First-principles data

## cubic Nb2VMo intermetallic in Fm-3m
BEEF-vdW results
lowest zone-centre optic mode frequency (negative when imaginary): 204.2 1/cm

## rhombohedral CLaSSc in R3m
PBEsol results
isotropic shear modulus μ (Hill approximation): 48.17 GPa
Young's modulus (Voigt–Reuss–Hill average): 125.1 GPa
C11: 149.5 GPa
C12: 83.72 GPa
C13: 68.80 GPa
C33: 194.1 GPa

## rhombohedral strontium nickel fluoride SrNiF6 in R-3m
HSE06 results
remark: without LO-TO splitting
highest Γ-point phonon frequency: 645 1/cm

## CaB2C2 in I4/mcm
r2SCAN results
unit-cell parameter a: 5.346 Å
cell parameter along the c axis: 7.391 Å
mass per unit volume: 2.696 g/cm3
average nearest-neighbour interatomic distance: 1.767 Å
experiment: a = 5.373, c = 7.415 Å (X-ray powder diffraction)

## B2 AlCo in Pm-3m, (111) in-plane biaxial strain of +2%
PBEsol results
lowest zone-centre optic mode frequency (negative when imaginary): 307.4 1/cm

## trigonal niobium tungsten molybdenum carbide Nb2WMoC4 in P3m1
LDA results
ΔEf: -0.2 eV atom⁻¹

## trigonal scandium gallium aluminum nitride Sc2GaAl3N6 in P3m1
optB86b-vdW results
remark: doubtful: it includes the strain energy of another functional's geometry
ΔEf: -1.4 eV atom⁻¹

## hexagonal AlAsCaO in P6_3mc
SevenNet-0 (machine-learned potential) results
remark: without LO-TO splitting
highest Γ-point phonon frequency: 696 1/cm

## orthorhombic AlBGa2P4 in Amm2, ε = -4.5% along [010], all other strain components zero
DD-RSH-CAM results
calculated electronic band gap: 1.4 eV

## CsKScBiSe4 in P2/m
LDA results
directional harmonic mean hole mass ⟨1/mh*⟩⁻¹: 0.657 m0

## Sb in P4/mmm
GAM results
calculated electronic band gap: 0.0 eV
experiment: Sb (amorphous): band gap = 0.1 eV

## Ni2Al in Cmc21, at 5 GPa
EAM (force field) results
remark: without LO-TO splitting
highest Γ-point phonon frequency: 401 1/cm

## orthorhombic silver copper oxide AgCuO2 in Pmmm
HSE06 results
remark: doubtful: it includes the strain energy of another functional's geometry
ΔEf: -0.2 eV atom⁻¹

## cubic potassium tin hydride K2SnH6 in Fm-3m
DD-r2SCANH results
calculated electronic band gap: 3.6 eV

## cubic GaN
PBEsol results
cell volume per atom: 11 Å³ per atom
experiment: GaN (P63mc): volume = 11.52 Å³/atom (diffraction)

## orthorhombic Na2AgBi intermetallic in Cmcm
r2SCAN results
remark: without LO-TO splitting
highest Γ-point phonon frequency: 183 1/cm

## monoclinic Hf2Nb2Si4TaTi in P2/m
HSE06 results
cell volume per atom: 16 Å³ per atom

## tetragonal barium cobalt silver carbide Ba2CoAgC in P4/mmm, at a pressure of 1.5 GPa
PBEsol results
lowest zone-centre optic mode frequency (negative when imaginary): 15.41 1/cm

## MnP-type NiSi in Pnma, uniaxially strained by +0.75% along [010]
PBEsol results
cell volume per atom: 12 Å³ per atom
experiment: unstrained NiSi (Pnma): volume = 12.09 Å³/atom (diffraction)

## tetragonal Cu3Pt intermetallic in I4/mmm
LDA results
cell volume per atom: 12 Å³ per atom

## Cs2Pb2BrCl5 in Cm
r2SCANh+SOC results
calculated smallest direct gap: 3.455 eV

## FeB-type TiSi in Pnma, +3.38% shear strain between [100] and [010]
r2SCAN results
lowest zone-centre optic mode frequency (negative when imaginary): 173.4 1/cm

## Na2InGaSe4 in I-4
DSH results
calculated electronic band gap: 3.3 eV

## YMgB4 in P6/mmm, 1 + 1 superlattice
PET-OMAD-S (machine-learned potential) results
C44: 80.06 GPa
Poisson's ratio (Voigt–Reuss–Hill average): 0.168
vL (polycrystal): 8.377 km/s
transverse sound velocity vt of the polycrystalline aggregate: 5.294 km/s
Debye temperature derived from elastic moduli: 788.5 K